First-principles data

A (11-20) slab of copper metasilicate (P-62m, No. 189) was studied in r²SCAN+U+rVV10, where its surface energy γ equals 0.28 J/m2. Within LDA, Th2Pd2Sn (P4/mbm) is found to have a calculated band gap of 0.00 eV. As measured, InSb (F-43m) has a bulk modulus of 47.3 GPa. indium antimonide was studied in r²SCAN+rVV10, where its K0 equals 46 GPa. Within HSE06, strontium thioaluminate (Fddd, No. 70) is found to have a calculated band gap of 4.81 eV. Within r²SCAN+U, OsCaK2O6 (Fm-3m, No. 225) is found to have a volume per atom of 14.3 Å3/atom. CoLa2NaO6 (P2_1/c, No. 14) was studied in r2SCAN, where its volume per atom equals 12.4 Å3/atom. Within r2SCAN, RbHf3TiN5 (R-3m) is found to have a K0 of 177 GPa. HfSc2MgTe6 (P-31m, No. 162) (start: HSE06) was studied in G0W0@HSE06 with spin-orbit coupling, where its calculated band gap equals 1.17 eV. Within r²SCAN+U, Co2Y2O7 (Fd-3m, No. 227) (element: O) is found to have a surface oxygen vacancy formation energy of -0.62 eV. Within r²SCAN+rVV10, bismuth sulfide (P6_3mc, No. 186) is found to have an energy of exfoliation of 17.0 meV/Å². LaAl2Ge2 (P-3m1) was studied in r2SCAN, where its ΔEf equals -0.55 eV/atom. Within PBEsol, Ti6Ni17Ge4Si3 (I4mm) is found to have a magnetic moment per atom of 0.00 μ_B/atom. Within r2SCAN, an interstitial He atom in Rh6GeAs3 (P-6m2, No. 187) is found to have a change in total magnetization of the cell upon insertion of one He atom of 0.00 Bohr magnetons. TaCo3Li3O7 (R3, No. 146) was studied in HSE06, where its calculated band gap equals 4.06 eV. Within r²SCAN+rVV10, Al4Li4AsSe6Br (F-43m, No. 216) is found to have a magnetic moment per atom of 0.00 μ_B/atom. In experiments on HfO2 (phase not stated), the cohesive energy is 7.815 eV per atom (heats of formation). In experiments on HfO2 (tetragonal, P42/nmc), the density is 10 g/cm³. Within r2SCAN, hafnium oxide (C2/m, No. 12) is found to have a mass density of 8.04 g cm⁻³, an energy relative to competing phases of 82 meV per atom and an atomization energy per atom of 7.73 eV/atom.